| crystal | symmetry | case | functional | remark | volume per atom [Å³ per atom] | observed |
|---|---|---|---|---|---|---|
| AgBaSe3Y | Cmcm, no. 63 | - | DFT-r2SCAN | - | 27 | volume = 26.36 Å³/atom (diffraction) |
| CoPt | P-3m1, no. 164 | -0.5% biaxial strain in the (0001) plane | EAM (force field) | - | 13 | unstrained CoPt (P4/mmm): volume = 13.34 Å³/atom (diffraction) |
| CoCu | Pm-3m, no. 221 | - | mBEEF | doubtful: the cell isn't fully relaxed | 11 | - |
| GaAlPSb | P3m1 | - | PET-OMAD-S (machine-learned potential) | - | 24 | - |
| C12H12Br2Cl2AuN2 | P-1, no. 2 | - | HSE06+D3(BJ) | - | 12 | - |
| HgS2TeZn2 | I-4m2, no. 119 | - | Stillinger-Weber (force field) | - | 24 | - |
| GeTe3 | P21/m, no. 11 | - | r²SCAN+rVV10 | - | 29 | - |
| Bi3Se4 | R-3m, no. 166 | -1% uniaxial strain along [0001] | rev-vdW-DF2 | - | 29 | unstrained Bi3Se4 (R-3m): volume = 29.67 Å³/atom (diffraction) |
| CuAu-ordered GaInP2 | P-4m2, no. 115 | - | DFT (LDA) | - | 22 | - |
| InSe | Pnnm, no. 58 | - | DFT-r2SCAN | doubtful: it relaxed to a cell whose proportions differ from the given one's by over 8% | 28 | - |
| AuCaLi3 | I4mm, no. 107 | - | HSE12+SOC | - | 23 | - |
| Ag2AlCuSc4 | R-3m, no. 166 | - | DFT-HSE06 | - | 19 | - |
| CCdSc2Sn | P4/mmm, no. 123 | - | BLYP | - | 20 | - |
| CaInSn | P63/mmc, no. 194 | at 2 GPa | DFT-HSE06 | - | 26 | - |
| Ge2HgMgP4 | I-4, no. 82 | - | PET-OMAD-S (machine-learned potential) | - | 22 | - |
| Ag2CoSnS4 | I-4 | - | PET-OMat-S (machine-learned potential) | - | 23 | - |